DFT results

formula	symmetry	system	method	remark	calculated widest band gap in the vicinity of the Fermi level [eV]	calculated ε(lowest unoccupied) − ε(highest occupied) [eV]	expt.
Al3PSb2	Cm, no. 8	neutral missing antimony atom, 30-atom cell	mBJ	-	0.901	0.000	-
indium aluminum gallium oxide (InAlGa2O6)	Cm, no. 8	neutral missing gallium atom (site 2 of 2), 30-atom cell	r²SCAN	-	2.105	0.035	-
2H-SiC	P6_3mc, no. 186	substitutional phosphorus on the carbon site, 1 in 18	PBE+D3	-	2.106	0.000	undoped SiC (2H, P63mc): band gap = 3.2 eV
Sc3In2N5	R-3m	Cd substituting for In, 1 in 6	LDA	-	1.199	0.000	-
KI	Immm	Te substituting for I, under -2.25% of biaxial strain in the (110) plane, 25% Te	GGA-PBEsol	-	3.030	0.000	undoped KI (phase not stated): band gap = 6.5 eV (77 K)
AlPS4	I-4, no. 82	neutral missing sulfur atom, 30-atom cell	r²SCAN	-	2.729	2.729	-
Mo2SBr2	Cmcm, no. 63	-	HSE06@PBE	-	1.836	1.836	band gap = 1.64 eV (292 K, scanning tunnelling spectroscopy)
ordered Ge0.4Si0.6	Cm, no. 8	-	GGA-PBE	doubtful: the k-points may have missed a band edge, or a crossing of bands	0.690	0.690	-
Ca2GeO4	P2_1/c, no. 14	neutral missing oxygen atom (site 4 of 4), 28-atom cell	HSE	-	4.228	4.228	-
potassium lithium tantalum oxide (KLiTa2O6)	R3, no. 146	substitutional niobium on the tantalum site (site 2 of 2), 1 in 8	GGA-PBE	-	2.632	2.632	-
WMo3S6Se2	Pmm2, no. 25	neutral antisite sulfur on the molybdenum sublattice (next to 2 S and 4 Se), 24-atom cell	PBE+D3(BJ)	-	0.273	0.000	-
Te6O11Br2	Cmcm, no. 63	substitutional bismuth on the tellurium site (3-fold site), 1 in 12	r2SCAN+D3(BJ)	-	3.322	0.000	-
ordered MoSe1.5Te0.5	P3m1, no. 156	-	PBE+D3(BJ)	-	0.572	0.572	MoSe1.5Te0.5 (alloy, P63/mmc): optical gap = 1.42 eV (1 layer, photoluminescence peak)
SnGe4SiN8	C2/m, no. 12	-	PBE0	-	3.562	3.562	-
Ca2AsCl	P3m1, no. 156	neutral chlorine interstitial, 36-atom cell	LDA	-	1.655	0.000	-
β-K2CO3	C2/c, no. 15	-	HSE06@PBE	-	5.848	5.848	-